Computed values

## niobium tin carbide MAX phase (P63/mmc)
r2SCANh results
cell volume per atom: 15.8 Å3/atom

## Ga5Ba4LiSe12 (P-421c)
r2SCAN0 results
cell volume per atom: 27.8 Å3/atom
experiment: volume 27.35 Å³/atom (93 K, diffraction)

## KAg11V4O16 (Pbca)
RPBE results
remark: it relaxed far from the starting structure
cell volume per atom: 20.0 Å3/atom

## B2 LuIr (Pm-3m)
HSE06+D3 results
cell volume per atom: 17.8 Å3/atom
experiment: volume 18.46 Å³/atom (diffraction)

## chalcopyrite lithium gallium telluride
revPBE results
cell volume per atom: 31.9 Å3/atom

## BiCsGeS4 (P21/c)
BLYP results
cell volume per atom: 35.4 Å3/atom
experiment: volume 28.72 Å³/atom (153 K, diffraction)

## NaClO3 (P213)
r²SCAN results
cell volume per atom: 13.9 Å3/atom
experiment: volume 14.24 Å³/atom (diffraction)

## monoclinic NiP2 (C2/c)
optB86b-vdW results
cell volume per atom: 14.6 Å3/atom
experiment: volume 14.50 Å³/atom (diffraction)